First-principles data

r2SCAN gives CaGeF₆ (Fm3̄m, no. 225) a theoretical band gap of 7.25 eV.
r2SCAN gives TlSe-type GaInSe₂ (I4/mcm, no. 140) a density of 5.449 g/cm³, a mean distance to the nearest neighbour of 2.616 Å, a lattice constant a of 8.121 Å, a lattice constant c of 6.331 Å and a mean distance from the Se site to its 2 nearest neighbours of 2.433 Å. Experiment gives it a = 8.051, c = 6.317 Å (X-ray diffraction).
SevenNet-0 (machine-learned potential) predicts that BaPb3O4 (I4mm) has a volume of 21.3 Å³/atom.
LAK gives Pb₂Sb₂O₄BrCl (Amm2, no. 38) (uniaxial [001] strain of -0.8%) a theoretical band gap of 2.47 eV.
BLYP predicts that intermetallic Ir₄PdAuZn₆ (I4/mmm, no. 139) (uniaxial [001] strain of +2%) has a theoretical band gap of 0.00 eV.
PBEsol gives cubic indium(III) phosphide (F4̄3m, no. 216) ([110], [001] shear strain component = +1.2%) a theoretical band gap of 0.52 eV. In the lab, unstrained InP (sphalerite, F-43m) shows a band gap of 1.35 eV (at Γ).
r2SCAN gives intermetallic MgYScNi₂ (I4̄m2, no. 119) (at the lattice parameters of MgYScPt₂) a lowest optical phonon at the zone centre (negative if imaginary) of 68.67 cm⁻¹.
PBEsol predicts that intermetallic Ta₁₀NbV (C2/m, no. 12) has a bulk modulus of 204 GPa.